Computed values

| Crystal | Symmetry | Functional | Volume per atom [Å³/atom] | experiment |
|---|---|---|---|---|
| alpha-SnSe | Pnma, #62 | DFT (PBE) | 28 | SnSe (Fm-3m): volume = 27.27 Å³/atom (diffraction) |
| hexagonal ScPtIn | P-62m, #189 | DFT (PBE) | 20 | - |
| monoclinic Ba<sub>2</sub>LaPuO<sub>6</sub> | P2<sub>1</sub>/c, #14 | r2SCAN meta-GGA | 17 | - |
| orthorhombic Na<sub>2</sub>CdO<sub>2</sub> | Pbcn, #60 | DFT (PBE) | 15 | - |
| trigonal Cr<sub>2</sub>CCl<sub>2</sub> | P-3m1, #164 | r2SCAN meta-GGA | 15 | - |
| tetragonal MnTiVO<sub>4</sub> | P4<sub>1</sub>22, #91 | r2SCAN+U | 11 | - |
| tetragonal Mn<sub>4</sub>Ni<sub>2</sub>RuPd | I4/mmm, #139 | r2SCAN meta-GGA | 13 | - |
| tetragonal CmNi<sub>2</sub>GeP | I4mm, #107 | r2SCAN meta-GGA | 15 | - |
| hexagonal GdAgSi | P-6m2, #187 | r2SCAN meta-GGA | 21 | - |
| orthorhombic Rb<sub>2</sub>Hg<sub>3</sub>Te<sub>4</sub> | Ibam, #72 | r2SCAN meta-GGA | 38 | - |
| monoclinic LiGe | P2/m, #10 | r2SCAN meta-GGA | 16 | LiGe (I41/a): volume = 17.23 Å³/atom (293 K, diffraction) |
| monoclinic LaBiSb<sub>4</sub> | C2/m, #12 | r2SCAN meta-GGA | 32 | - |